Computed values

vacancy-ordered double perovskite cesium tellurium bromide / SCAN / unit cell dimension a 11.000 Å; vs expt.: a = 10.869 Å (powder, synchrotron X-ray diffraction)
bcc lithium metal / GGA-PBEsol / unit cell dimension a 3.434 Å; vs expt.: a = 3.509 Å (298 K, isotopically 7Li)
inverse spinel magnesium ferrite (#74) / GGA-PBEsol / unit cell dimension a 5.817 Å / b 5.945 Å / cell length c 8.205 Å
Tl$_{2}$Cu$_{2}$SnS$_{4}$ (#72) / revPBE+D3 (remark: D3 may have made this false) / unit cell dimension a 5.325 Å / b 11.578 Å / cell length c 13.859 Å; vs expt.: a = 5.379, b = 11.268, c = 13.413 Å (175 K, diffraction, on the paper's own axes)
rock-salt potassium bromide (#225) / GGA-PBEsol / unit cell dimension a 6.547 Å; vs expt.: a = 6.59 Å (rock salt, single crystal, X-ray diffraction)
sursassite (Mn$_{2}$Al$_{3}$Si$_{3}$O$_{11}$(OH)$_{3}$) / vdW-DF3-opt2 / unit cell dimension a 8.662 Å / b 5.768 Å / cell length c 9.686 Å / angle between the a and c axes 109.08 degrees
copper thiophosphate (#31) / BEEF-vdW / unit cell dimension a 7.349 Å / b 6.400 Å / cell length c 6.140 Å; vs expt.: a = 7.289, b = 6.334, c = 6.083 Å (single crystal, 296 K, single-crystal XRD, on the paper's own axes)
hcp gadolinium / optB88-vdW / unit cell dimension a 3.587 Å / cell length c 5.723 Å; vs expt.: a = 3.633, c = 5.779 Å (α (hcp, A3), 293 K)
KIn(TeO$_{3}$)$_{2}$ (#62) / rVV10 / unit cell dimension a 13.367 Å / b 5.945 Å / cell length c 8.272 Å; vs expt.: a = 13.304, b = 5.834, c = 8.251 Å (298 K, diffraction, on the paper's own axes)
Cu2Sb (P4/nmm) / optB86b-vdW / unit cell dimension a 3.998 Å / cell length c 6.127 Å; vs expt.: a = 4 Å (tP6)
BaY$_{2}$ZnO$_{5}$ (#62) / GGA-PBEsol / unit cell dimension a 12.245 Å / b 5.670 Å / cell length c 7.028 Å; vs expt.: a = 7.07, b = 12.337, c = 5.709 Å (orthorhombic green phase (BaY2CuO5 type), (Pbnm setting, x-ray powder Rietveld refinement, on the paper's own axes)
RhSi (P21/c) / HSE / unit cell dimension a 4.572 Å / b 4.542 Å / cell length c 5.529 Å / angle between the a and c axes 115.51 degrees; vs expt.: a = 4.589, b = 4.573, c = 5.524 Å (powder, on the paper's own axes)